Simulation summary

LDA predicts that antiperovskite Na3TeH has a lowest optical phonon frequency at Γ (imaginary shown as negative) of 111.5 cm-1, an ε∞ (isotropic average) of 4.969, a n_avg (long-wavelength limit, mean over directions) of 2.229 and a birefringence Δn (ne − no) of 0.000.
HSEsol predicts that Ga2CS (space group I-42d, #122) (biaxial ε∥ = -3.6%, (100) plane) has a theoretical smallest valence-to-conduction band gap at the same k-point of 2.135 eV.
rVV10 predicts that magnesium tin sulfide (MgSnS3) (space group R-3, #148) has a CBM effective mass of 0.13 mₑ.
HSE06 predicts that hafnium iron nickel silicide (HfFeNiSi2) (space group I-4m2, #119) (under uniaxial strain of -2.4% in the [001] direction, other dimensions fixed) (remark: without LO-TO splitting) has a highest phonon wavenumber at q = 0 (without LO–TO splitting) of 575 cm-1.
BEEF-vdW gives LaYRu2Co2B4 (space group C222) (+1.5% uniaxial strain along [100], other dimensions held) a theoretical E_gap of 0.00 eV.
HISS predicts that ZrSc2Pt3Pd3In3 (space group Imm2) (+2% biaxial strain in the (100) plane) has a theoretical E_gap of 0.00 eV.
HSEsol predicts that the La-Ag-Pt compound LaAg2Pt3 (space group Cmmm, #65) has a theoretical E_gap of 0.00 eV.
PBEsol+DMFT predicts that Ba2Ti3MnAs4O2 (space group Fmmm, #69) has a max. long-lived d moment (PM state) of 3.564 μ_B and an instantaneous d-shell moment (maximum over sites) of 3.728 μ_B.
r²SCAN predicts that B1 MgSe (under uniaxial strain of -4.5% in the [111] direction) has a static dielectric constant of 15.7.
Measurements on unstrained CdSe (P63mc) find a volume of 28.05 Å³/atom (diffraction). N12 gives zinc-blende CdSe (space group F-43m) (-1.5% uniaxial strain along [110]) a volume per atom of 28.3 Å³/atom.
r²SCAN gives manganese germanide (Mn2Ge) (space group P63/mmc, #194) ([0001], [11-20] shear strain component = +1.5%) a lowest optical phonon frequency at Γ (imaginary shown as negative) of 120.4 cm-1.
HSE06 gives MoSiGe (space group P3212, #153) (biaxial ε∥ = -0.75%, (0001) plane) a lowest optical phonon frequency at Γ (imaginary shown as negative) of 160.1 cm-1.